Computed values

DFT-LDA gives tetragonal MnCaSO<sub>2</sub> (P4/mmm) (under 4 GPa pressure) an atomic volume of 12.4 Å3/atom.

DFT (PBEsol) gives Sr2AsF (P4/mmm) (-3% biaxial strain in the (001) plane) a mean biaxial stress (tension positive) of -5.104 GPa.

DFT (PBEsol) gives monoclinic WNbAsP<sub>3</sub> (Cm) a bulk modulus of 172 GPa.

PET-OMAD-S (machine-learned potential) predicts that TaVN2 (Imm2) (remark: without LO-TO splitting) has a highest phonon wavenumber at q = 0 (without LO–TO splitting) of 646 cm⁻¹.

Experimentally, C (diamond, Fd-3m) has a hole mass of 1.1 m_e (single crystal, 1e+16 carriers per cm³, 300 K, type IIb, p-type, optical). PBE+D4 gives cubic C (carbon) (Fd-3m) (ε<sub>biax</sub> = -1% in the (001) plane) an orientationally averaged effective hole mass (harmonic average) of 0.330 mₑ, a strain energy per atom of 4.201 meV per atom and a mean biaxial stress (tension positive) of -12.12 GPa.

PW91 predicts that trigonal intermetallic PdAu<sub>3</sub>Sn (P3m1) (-2.25% biaxial strain in (0001), no Poisson relaxation) has a computed band gap of 0.00 eV.

DFT (PBE) gives tetragonal cadmium scandium telluride CdSc<sub>2</sub>Te<sub>4</sub> (I-4) (uniaxially strained by -1.5% along [001]) a strain energy per atom of 0.338 meV per atom and a σ<sub>uniaxial</sub> (tensile > 0) of -0.162 GPa.

PET-OMat-S (machine-learned potential) predicts that monoclinic yttrium scandium indium nitride Y<sub>3</sub>Sc<sub>2</sub>InN<sub>6</sub> (Cm) has an atomic volume of 13.4 Å3/atom.

DFT (PBE) predicts that trigonal AlGa<sub>2</sub>P<sub>2</sub>As (P3m1) (remark: doubtful) has a mean clamped-ion dielectric constant of 10.46.

MACE-MPA-0 (machine-learned potential) gives trigonal Ge<sub>11</sub>C (P3m1) an atomic volume of 21.6 Å3/atom.

mBJ gives Na4HgSb2 (R-3m) a computed lowest direct band-gap energy E<sub>dir</sub> of 1.714 eV.

Experiment gives TaN (phase not stated) a formation enthalpy of -252.3 kJ/mol (298 K). PET-MAD-S 1.6 (machine-learned potential) predicts that TaN (P63mc) has a ΔH<sub>f</sub> of -0.93 eV/atom.

Experiment gives unstrained LiO (P63/mmc) an optical gap of 3.0 eV (powder, 295 K, UV/Vis diffuse reflectance). DFT (PBEsol) predicts that hexagonal LiO (P63/mmc) (-0.8% uniaxial strain along [11-20]) has a computed lowest direct band-gap energy E<sub>dir</sub> of 1.953 eV.

DFT (PBEsol) predicts that hexagonal gallium aluminum nitride Ga<sub>2</sub>AlN<sub>3</sub> (P6<sub>3</sub>mc) (-3% biaxial strain in (10-10), no Poisson relaxation) has a m<sub>e</sub>* of 0.24 mₑ.

DFT (PBE) predicts that trigonal Rb<sub>2</sub>PtF<sub>6</sub> (rubidium hexafluoroplatinate(IV)) (P-3m1) (fixed K<sub>2</sub>PtF<sub>6</sub> cell) has a computed lowest direct band-gap energy E<sub>dir</sub> of 2.635 eV.

r2SCAN meta-GGA gives NbSi3C2Ge2 (Amm2) a density of 4.559 g cm⁻³, a mean NN distance of 2.043 Å, a lattice constant a of 3.699 Å, a unit-cell edge length b of 6.176 Å, a cell parameter along the c axis of 11.05 Å and a ⟨d⟩ from the Nb site to its 2 NNs of 2.078 Å.

DFT (PBE) gives hexagonal titanium cobalt germanide TiCoGe (P-62m) (ε<sub>biax</sub> = +2.4% in the (11-20) plane) (remark: doubtful) a mean biaxial stress (tension positive) of 6.341 GPa.

DFT (PBEsol) predicts that Ge2Sb2Se2Te3 (Cm) (-1.5% biaxial strain in the (100) plane) has a strain energy per atom of 4.990 meV per atom and a mean biaxial stress (tension positive) of -1.849 GPa.

MACE-MPA-0 (machine-learned potential) gives hexagonal indium gallium aluminum oxide In<sub>2</sub>GaAlO<sub>6</sub> (P-6m2) (ε<sub>biax</sub> = -1.5% in the (0001) plane) a strain energy per atom of 5.031 meV per atom and a mean biaxial stress (tension positive) of -4.762 GPa.

DFT-LDA gives NiAs-type vanadium(II) sulfide a density of electronic states g(E) within roughly 0.2 eV on either side of the Fermi level of 0.778 states/eV per atom and a mean carrier speed at the Fermi energy of 3.447 10⁵ m/s.

HSE06@PBE gives a 2D form of HfSe<sub>2</sub> (hafnium(IV) selenide) a computed band gap of 1.22 eV.

As measured, Ni (Fm-3m) has a volume of 10.94 Å³/atom (293 K, diffraction). AM05 gives Ni (nickel) an atomic volume of 10.3 Å3/atom.

Experiment gives unstrained TiO2 (anatase, I41/amd) a smallest direct gap of 3.98 eV (experiment quoted from earlier work). HSE06 hybrid DFT predicts that TiO2-II (Pbcn) (-1% uniaxial strain along [010]) has a computed lowest direct band-gap energy E<sub>dir</sub> of 4.162 eV.

PBE+D3(BJ) gives monoclinic SnTiS<sub>2</sub>Se<sub>2</sub> (P2/m) (ε<sub>biax</sub> = -2% in the (100) plane) a density of electronic states g(E) within roughly 0.2 eV on either side of the Fermi level of 0.204 states/eV per atom, a strain energy per atom of 6.436 meV per atom and a mean biaxial stress (tension positive) of -2.373 GPa.

DFT (PBEsol) predicts that orthorhombic intermetallic AgCo<sub>2</sub>Sn (Pmm2) has a ΔH<sub>f</sub> of 0.22 eV/atom.

DFT (PBE) predicts that Ba2TiTaO6 (P4/mmm) has an atomic volume of 13.6 Å3/atom.

DFT (PBE) predicts that monoclinic AlAgB<sub>4</sub>C<sub>4</sub> (P2/m) (under uniaxial strain of +1% in the [001] direction, other dimensions fixed) has a mean NN distance of 1.688 Å, a minimum first-shell coordination distance d<sub>min</sub> of C of 1.547 Å and a longest C–X distance (X = first-shell neighbor) of 1.638 Å.

r2SCAN meta-GGA predicts that tetragonal In<sub>2</sub>AsAlN<sub>4</sub> (I-4) has a density of 5.688 g cm⁻³, a mean NN distance of 2.002 Å, a lattice constant a of 4.839 Å, a cell parameter along the c axis of 9.665 Å and a ⟨d⟩ from the As site to its 4 NNs of 2.151 Å.

PET-OMAD-S (machine-learned potential) predicts that Ti3C2Ge (P63/mmc) (+1.6% biaxial strain in the (0001) plane, other dimensions held) has a strain energy per atom of 7.889 meV per atom and a mean biaxial stress (tension positive) of 6.366 GPa.

PW91 gives monoclinic intermetallic ZrW<sub>2</sub>Mo (P2/m) a ΔH<sub>f</sub> of 0.07 eV/atom.

DFT (PBEsol) gives orthorhombic Nb<sub>2</sub>CN (Pmmn) (uniaxially strained by +1% along [001]) a longest Nb–X distance (X = first-shell neighbor) of 2.264 Å and a ⟨ε<sub>⊥</sub>⟩ of -0.272 %.

rev-vdW-DF2 predicts that tetragonal zinc tin selenide ZnSnSe<sub>2</sub> (P4mm) has a density of 5.391 g cm⁻³, a mean NN distance of 2.636 Å, a lattice constant a of 5.067 Å, a cell parameter along the c axis of 16.41 Å and a ⟨d⟩ from the Se site to its 4 NNs of 2.716 Å.